Calculated properties

- monoclinic Ba5 Cr1 N5 (space group C2/m, monoclinic): r2SCAN meta-GGA calculated largest spacing between adjacent energy levels near the Fermi level 0.461 eV, calculated highest occupied to lowest unoccupied eigenvalue gap 0.230 eV
- wurtzite ZnSe, Pd substituting for Zn, 1 in 18: r2SCAN meta-GGA calculated largest spacing between adjacent energy levels near the Fermi level 1.061 eV, calculated highest occupied to lowest unoccupied eigenvalue gap 0.000 eV; vs observed: undoped ZnSe (wurtzite, P63mc): band gap = 2.8 eV (0 K, direct)
- tetragonal ordered Ge0.625Si0.375 (space group P-4m2, tetragonal), P substituting for Ge (site 3 of 3), 1 in 20: HSE06 hybrid DFT (remark: doubtful: the k-mesh, or the interpolation on it, may be too coarse) calculated largest spacing between adjacent energy levels near the Fermi level 0.810 eV
- 2H delafossite AgAlO2, Nb substituting for Al, 1 in 8: DSH (remark: doubtful) calculated largest spacing between adjacent energy levels near the Fermi level 1.688 eV; vs observed: undoped AgAlO2 (Pna21): band gap = 2.95 eV (powder)
- thortveitite-type Zn2V2O7, Co substituting for vanadium, 25% Co: DFT (PBEsol) calculated largest spacing between adjacent energy levels near the Fermi level 0.705 eV, calculated highest occupied to lowest unoccupied eigenvalue gap 0.705 eV
- monoclinic ordered CdS0.2Se0.8 (space group Cm, monoclinic), Zn substituting for Cd (site 1 of 5), 1 in 15: DFT (PBEsol) calculated largest spacing between adjacent energy levels near the Fermi level 0.578 eV, calculated highest occupied to lowest unoccupied eigenvalue gap 0.578 eV
- α-PbO2: HSE06 hybrid DFT calculated largest spacing between adjacent energy levels near the Fermi level 0.214 eV, calculated highest occupied to lowest unoccupied eigenvalue gap 0.214 eV; vs observed: PbO2 (β, P42/mnm): optical gap = 1.7 eV
- monoclinic Ga1 In5 Sb6 (space group P2, monoclinic): HSE06 hybrid DFT calculated largest spacing between adjacent energy levels near the Fermi level 0.287 eV, calculated highest occupied to lowest unoccupied eigenvalue gap 0.287 eV
- 2H-BaNiO3, Se substituting for Ni, 1 in 6: HSE06 hybrid DFT calculated largest spacing between adjacent energy levels near the Fermi level 2.535 eV, calculated highest occupied to lowest unoccupied eigenvalue gap 2.535 eV, net spin magnetization integrated over the cell 2 Bohr magnetons, maximum site-projected spin moment 0.839 Bohr magnetons
- triclinic Ca1 Ge2 O5 (space group P-1, triclinic), Cr substituting for Ca, 1 in 4: PBEsol0 (remark: doubtful) calculated largest spacing between adjacent energy levels near the Fermi level 3.085 eV
- MgZn7S5Se3 (space group Cm), Te substituting for S (site 3 of 5), 1 in 10: HSE06 hybrid DFT calculated largest spacing between adjacent energy levels near the Fermi level 2.424 eV, calculated highest occupied to lowest unoccupied eigenvalue gap 2.424 eV
- Mo3 S2 Se8 W2, Bi substituting for Mo (site 3 of 3) in a sheet, 1 in 6: HSE06 hybrid DFT (remark: doubtful: a hybrid seldom loses a moment, so this one has probably kept a false state from its start) calculated largest spacing between adjacent energy levels near the Fermi level 0.651 eV, calculated highest occupied to lowest unoccupied eigenvalue gap 0.000 eV, net spin magnetization integrated over the cell 0.000 Bohr magnetons, maximum site-projected spin moment 0.000 Bohr magnetons
- 1T-HfS2 (space group P-3m1, trigonal), Fe substituting for Hf, 1 in 9: HSE06 hybrid DFT (remark: doubtful) calculated largest spacing between adjacent energy levels near the Fermi level 0.452 eV; vs observed: undoped HfS2 (P-3m1): band gap = 2.02 eV (300 K, transmittance and thermoreflectance)
- rhombohedral In1 Na1 Se2 (space group R-3m, rhombohedral), Hg substituting for In, 1 in 7: LDA (VWN) (remark: doubtful: the moment doesn't fit the electron count, so bands are partly filled on this k-mesh) calculated largest spacing between adjacent energy levels near the Fermi level 0.680 eV, calculated highest occupied to lowest unoccupied eigenvalue gap 0.000 eV
- monoclinic H3 I3 N2 (space group P2_1/m, monoclinic), neutral H vacancy (site 1 of 2), 32-atom cell: HISS calculated largest spacing between adjacent energy levels near the Fermi level 1.591 eV, calculated highest occupied to lowest unoccupied eigenvalue gap 1.591 eV, net spin magnetization integrated over the cell 1 Bohr magnetons, maximum site-projected spin moment 0.653 Bohr magnetons
- Sn3PtS7Te (space group R3m): r2SCAN meta-GGA calculated largest spacing between adjacent energy levels near the Fermi level 0.603 eV, calculated highest occupied to lowest unoccupied eigenvalue gap 0.603 eV